At the r2SCAN level, CsWBr6 (R-3m) shows a calculated electronic band gap of 0.0 eV.

According to PET-OMAD-S (machine-learned potential), Mg2LuAg (F-43m) has a formation energy per atom of -0.1 eV/atom.

At the HSE06+D3(BJ) level, VNbMgO2F8 (Cm, No. 8) shows a calculated smallest direct gap of 4.789 eV.

At the PBEsol level, Ca4N2ClI (P-6m2, No. 187) shows a hole effective mass (harmonic mean over directions) of 0.570 m₀, a polycrystalline shear modulus in the Voigt-Reuss-Hill approximation of 38.23 GPa, a Hill-averaged Young's modulus of 94.53 GPa, a stiffness matrix element C11 of 127.0 GPa and a stiffness matrix element C12 of 38.13 GPa.

At the r2SCAN level, InScRb2I2Br4 (P-1, No. 2) (remark: doubtful) shows a conduction-band effective mass of 1.18 m₀.

At the r2SCAN level, CaMgO2 (P3121) shows a calculated smallest direct gap of 4.236 eV.

According to HISS+SOC, ZnPd7 (Fm-3m, No. 225) has an average DOS within approximately ±0.2 eV of the Fermi level of 0.959 states/eV per atom.

According to PBEsol, Ca3MgSr2Ba6 (Imm2, No. 44) (under uniaxial strain of -0.75% in the [100] direction) has an energy difference ΔE with respect to the unstrained lattice of 0.079 meV per atom and a uniaxial stress (+ tensile, − compressive) of -0.075 GPa.

According to PET-OMAD-S+D3(BJ) (machine-learned potential), Cu4Na2K2Te3Se (Cm, No. 8) has an isotropic aggregate V_S of 2.245 km s⁻¹ and a Debye temperature (elastic) of 262.1 K.

According to WC, RbCu3O2 (P-3m1) has a calculated electronic band gap of 1.4 eV.

According to LDA, C14 VBe2 has an average DOS within approximately ±0.4 eV of the Fermi level of 0.787 states/eV per atom.

According to HISS, RbH2I (Pmmn, No. 59) (at the lattice parameters of CsH2I) has a calculated electronic band gap of 5.6 eV.

According to SevenNet-l3i5 (machine-learned potential), AlIn3Sb2As2 (C2, No. 5) has an average volume per atom of 31 Å^3/atom.

At the r2SCAN level, Pd7Sb (Fm-3m, No. 225) shows an average volume per atom of 16 Å^3/atom.

According to AM05, Al4As3Sb (R3m, No. 160) (at the lattice parameters of Ga4As3Sb) has a calculated electronic band gap of 0.7 eV.

At the HSE06+D3(BJ) level, orthorhombic copper germanate (Pmma, No. 51) ((001) plane strained biaxially by +0.5%) (remark: not the ground state) shows a highest spin moment of any atom of 0.777 μB, an energy difference ΔE with respect to the unstrained lattice of 0.343 meV per atom and a ⟨σ_∥⟩ (tension positive) of 0.918 GPa.

According to LDA, Al4InSb4As (R3m, No. 160) has an average volume per atom of 28 Å^3/atom.

According to AK13, BeZnSn2As4 (I-4) (on the lattice of BeCdSn2As4) has a calculated smallest direct gap of 0.881 eV.

At the PBEsol level, WRh2Al3 (P4/mmm) shows a bulk modulus of 208 GPa.

At the N12-SX level, Ga4SrO7 (C2/c, No. 15) shows a calculated electronic band gap of 4.6 eV.

According to PET-OMat-S (machine-learned potential), CoPSe (P213) has an average volume per atom of 15 Å^3/atom.

At the MACE-MPA-0 (machine-learned potential) level, Pt2PdSrO6 (Cmmm, No. 65) shows a min. optical phonon freq. at Γ (imag. as negative) of 99.70 cm^-1.

According to GW (G₀W₀@HSE06), ZnO (P3m1) (+1.2% biaxial strain in the (0001) plane) has a calculated smallest direct gap of 2.937 eV. Experiment gives unstrained ZnO (P63mc) a band gap of 3.2 eV (300 K).

At the r2SCAN level, Ga2Li2STe3 (C2, No. 5) shows a min. optical phonon freq. at Γ (imag. as negative) of 60.21 cm^-1, a mean high-frequency relative permittivity of 6.315 and a n_∞ (orientational average) of 2.513.

According to LAK, cubic FeBaO3 (Pm-3m, No. 221) (biaxially strained by +2.4% in the (111) plane, cell otherwise fixed) has a magnetization M of 0.8 μB per atom. In the lab, unstrained FeBaO3 (cubic perovskite, Pm-3m) shows a saturation moment per atom of 0.7 μB (powder, in a saturating field, magnetisation).

At the PBEsol level, Hf3Ge3N8 (R-3m, No. 166) ((11-20) plane strained biaxially by -3%) shows an average volume per atom of 11 Å^3/atom.

According to PBEsol, NbLa2KO6 (C2/m, No. 12) ((001) plane strained biaxially by -2%) has a min. optical phonon freq. at Γ (imag. as negative) of 98.76 cm^-1.

At the HSEsol level, BaSrCdAs2 (Cmc21) shows a calculated smallest direct gap of 1.212 eV.

According to r2SCAN, α-SnS (Pnma) (+1.2% biaxial strain in the (010) plane) (remark: without LO-TO splitting) has a highest-frequency Γ mode without LO–TO splitting of 295 cm^-1.

At the SCAN+rVV10 level, CoPdNi4 (P3m1) shows a calculated electronic band gap of 0.0 eV.

At the HSE06 level, Mg2AlGa3O8 (R-3m) shows an average volume per atom of 10 Å^3/atom.

At the PET-OMAD-S (machine-learned potential) level, In3AuSb4 (I-42m) shows a formation energy per atom of 0.0 eV/atom.